DFT results

GaCuAsCl [No. 24] | PBE+D2 | calculated smallest direct gap 0.316 eV
CPb3 [No. 115] | LDA | density of states within about 0.2 eV of the Fermi level 0.556 states/eV per atom
ordered Ge0.5Si0.5O2 [No. 3] | MS2 (remark: doubtful: it includes the strain energy of another functional's geometry) | energy of formation -2.27 eV/atom
fluorite-type Sn2Pt [No. 225] | GGA-PBEsol | volume 22.4 Å³/atom; vs experiment: volume 22.25 Å³/atom (diffraction)
Sn2HfSiO8 [No. 35] | SevenNet-l3i5+D3(BJ) (machine-learned potential) | lowest optical phonon at the zone centre (negative if imaginary) 101.1 cm⁻¹
Hf4C3N [No. 221] | LDA | density of states within about 0.2 eV of the Fermi level 0.180 states/eV per atom
ordered Cd0.25Zn0.75Se0.25Te0.75 [No. 156] | MACE-MPA-0 (machine-learned potential) | volume 30.0 Å³/atom
AlSrGeH [No. 156] | PET-OMat-S+D3(BJ) (machine-learned potential) | energy of formation -0.55 eV/atom
ordered PbZr0.5Ti0.5O3 [No. 25], +2.25% shear strain between [100] and [001] | LDA (remark: doubtful) | mean electron mass 0.87 m_e
CdPb2SeTe2 [No. 156], at 3 GPa | r2SCAN+D3(BJ) | bulk modulus 66 GPa
TiTa2W2Cr [C2/m], +3.6% uniaxial strain along [100] | GGA-PBEsol | lattice constant a 9.015 Å | lattice constant b 5.134 Å | lattice constant c 5.090 Å | density 14.20 g/cm³ | mean distance to the nearest neighbour 2.699 Å | shortest distance from Ti to its first shell of neighbours 2.545 Å
rutile MgF2 [P42/mnm], +1% biaxial strain in the (001) plane | GGA-PBEsol | strain normal to the (001) plane -0.616 %
BiSbSTe2 [No. 160], +2% biaxial strain in the (0001) plane, other dimensions held | PET-MAD-S 1.6+D3(BJ) (machine-learned potential) | energy relative to the unstrained cell 7.303 meV/atom | mean in-plane stress, positive in tension 1.812 GPa
molybdic oxide, 2D form | PW91+SOC | calculated band gap 1.87 eV
α-tin(II) selenide [No. 62], +2.25% uniaxial strain along [010], other dimensions held | GW (G0W0 from PBE) (remark: doubtful: the k-points may have missed a band edge, or a crossing of bands) | calculated band gap 0.98 eV; vs experiment: unstrained SnSe (orthorhombic GeS type, Pnma): band gap 0.9 eV
MnV [No. 221] | LDA | density of states at the Fermi level 0.289 states/eV per atom | mean Fermi velocity 6.093 10⁵ m/s
InAsF4 [Cmmm], on the lattice of AgAsF4 | GGA-PBEsol | calculated band gap 0.00 eV
Zn5CdO6 [No. 8], -1.2% biaxial strain in the (100) plane | LDA (remark: doubtful) | energy relative to the unstrained cell 2.541 meV/atom
MgGeO2 [No. 99] | MACE-MPA-0 (machine-learned potential) (remark: doubtful: it includes the strain energy of another functional's geometry) | energy of formation -1.80 eV/atom
ordered Ge0.3Si0.7 [No. 160], +1.5% biaxial strain in the (0001) plane | GGA-PBE | strain normal to the (0001) plane -0.536 %
ZrMoW2S8 [No. 187] | r2SCAN+rVV10 (remark: doubtful: it includes the strain energy of another functional's geometry) | energy of formation -1.08 eV/atom
aluminium oxide [No. 160], -0.75% biaxial strain in the (0001) plane | SevenNet-l3i5 (machine-learned potential) | energy relative to the unstrained cell 1.819 meV/atom | mean in-plane stress, positive in tension -4.248 GPa
SnRuSr2O6 [No. 12], +2% biaxial strain in the (100) plane, other dimensions held | GGA-PBE (remark: doubtful) | energy relative to the unstrained cell 10.43 meV/atom
titanium monophosphide [No. 225] | GGA-PBE | density of states within about 0.2 eV of the Fermi level 0.628 states/eV per atom | mean Fermi velocity 5.231 10⁵ m/s